Simulation summary

HSE predicts that chalcopyrite CuGaTe2 (I-42d) has a computed band-gap energy of 1.33 eV. Experiment gives it a band gap of 1.23 eV (chalcopyrite).
r²SCAN predicts that LaFeSi (P4/nmm) has a V/N of 20.6 Å^3/atom.
derived from AMSET without the carriers' screening of phonons (r2SCAN's bands fitted to HSE06's, with spin-orbit coupling), and from the phonons' Boltzmann equation (r2SCAN+rVV10) gives zinc-blende beryllium polonide (F-43m, #216) a figure of merit zT at 600 K and optimal electron doping, with κl scaled from its 300 K value of 0.0871.
r²SCAN gives Na5GaGe2 (P2_1/m, #11) a shear elastic modulus of 12 GPa and a Young's modulus (Y) of 31 GPa.
the bands' velocities (r2SCAN, with PBEsol's spin-orbit correction) predicts that B2 IrAl has an unscreened plasma frequency ωp from the r²SCAN functional of 3.97 eV.
HSE predicts that Ba3P4 (Fdd2) has a computed band-gap energy of 1.11 eV.
DD-r2SCANH with spin-orbit coupling gives chalcopyrite magnesium germanium phosphide a computed band-gap energy of 2.25 eV. As measured, MgGeP2 (sphalerite, F-43m) has a band gap of 2.0 eV.
r2SCAN+rVV10 gives glaserite-type Tl2MoO4 (P-3m1) a magnetic moment per atom of 0.00 μ_B/atom.
r²SCAN gives La3Te4 (I-43d, #220) a bulk modulus B of 54 GPa. In the lab, it shows a bulk modulus of 50 GPa (experimental value quoted in Table 1).
HSE gives Mg6SiO8 (Fm-3m, #225) a computed lowest direct bandgap of 6.86 eV.
HSE gives Mg4TeSe3 (Pmn2_1, #31) a computed band-gap energy of 3.49 eV.
r²SCAN predicts that Na3V4O12 (P1, #1) has a formation energy per atom of -2.34 eV/atom.
HSE gives AuSiP (R3m, #160) (carriers: holes) a non-SOC HSE06 hole mass mh along the lowest-mass direction of 0.12 mₑ, a HSE06 hole effective mass along the heaviest direction without SOC of 1.59 mₑ, an assured hole density-of-states effective mass (HSE06, without SOC) of 2.96 mₑ, a valence band complexity factor Nv*K* from HSE06 without spin-orbit coupling of 35.3, an assured valence-band Fermi surface complexity factor Nv*K* from HSE06 without spin–orbit interaction of 34.9 and a minimum vertical VB1–VB2 splitting near the valence band edge (HSE06, no SOC) of 0.00 eV.
r²SCAN gives Fe3Ni13 (P-6m2, #187) a V/N of 10.8 Å^3/atom.
r²SCAN predicts that La3ZnO (Imma, #74) has an electrical resistivity of a square nanowire 8 nm wide at 300 K (r2SCAN, with any SOC correction) of 108.6 μΩ cm, a Drude momentum relaxation time of electrons at 300 K in r2SCAN, with any spin-orbit coupling correction included of 6.0 fs, a r2SCAN Ziman electron-phonon resistivity at 77 K, SOC-corrected where applicable of 19.63 μΩ cm, a plasma frequency (r2SCAN, with any SOC correction) of 2.97 eV, a (1/ρ)(dρ/dT) of the phonon-limited resistivity at 300 K in r2SCAN with any SOC correction of 0.348 % per K and a ratio of the largest to the smallest principal resistivity of 1.13.
HSE predicts that ZnRe2O8 (zinc perrhenate) (P-3m1, #164) has a computed band-gap energy of 5.46 eV.